Computed values

At the r2SCAN+D3(BJ) level, BaCuTeF [P4/nmm, No. 129] shows a volume of 22.5 Å³/atom. At the DFT (PBEsol) level, a nanosheet of PdNb₂S₆ shows a density of states within about 0.2 eV of the Fermi level of 0.158 states/eV per atom. According to SevenNet-l3i5 (machine-learned potential), Ni7Ge2Si2 [P3m1] has a volume of 12.0 Å³/atom. At the HSE06 hybrid DFT level, 27H-SiC [P3m1, No. 156] shows a theoretical band gap of 2.86 eV. When SiC (hexagonal, P63mc) is measured, the band gap is 3.26 eV. At the DD-RSH-CAM level, Tl₂NbSCl₅ [I4mm, No. 107] shows a theoretical band gap of 3.80 eV. At the GFN1-xTB (tight binding) level, α-Ga₂O₃ (strained +1.5% in shear between [0001] and [112̄0]) shows an energy relative to the unstrained cell of 0.054 meV/atom and a shear stress of 0.110 GPa. According to PET-OMat-S (machine-learned potential), NaCrSe2 [P-3m1] has a volume of 21.2 Å³/atom. In the lab, NaCrSe2 (R-3m) shows a volume of 20.34 Å³/atom (4 K, diffraction). According to SevenNet-l3i5 (machine-learned potential), NbNi₃ [P6₃/mmc, No. 194] has a shear modulus (Hill average) of 40.33 GPa, a Young's modulus (Hill average) of 113.5 GPa, an energy relative to the I4/mmm structure of 23.21 meV/atom, a Poisson's ratio (Hill average) of 0.408, a longitudinal speed of sound in a polycrystal of 5.351 km/s and a transverse speed of sound in a polycrystal of 2.113 km/s. At the TM level, C₂H₈Cl₂N₄Se₂Zn [P1̄, No. 2] (remark: doubtful: it includes the strain energy of another functional's geometry) shows a formation energy of -0.35 eV/atom. At the MACE-MPA-0 (machine-learned potential) level, MnPd5Sb [P4/mmm] shows a shear modulus (Hill average) of 49.74 GPa, a Young's modulus (Hill average) of 132.3 GPa, an elastic constant C11 of 171.2 GPa, an elastic constant C12 of 95.56 GPa, an elastic constant C13 of 114.3 GPa and an elastic constant C33 of 177.9 GPa. At the DFT-LDA level, Ga₄TeSe₃ [P6₃mc, No. 186] shows a hole mass (harmonic mean over directions) of 0.121 m_e. At the DFT (PBEsol) level, Pd₄Ni [R3̄m, No. 166] (without spin polarization) shows a density of states within about 0.4 eV of the Fermi level of 1.919 states/eV per atom and an energy relative to the ferromagnetic start of 92.92 meV per Ni atom.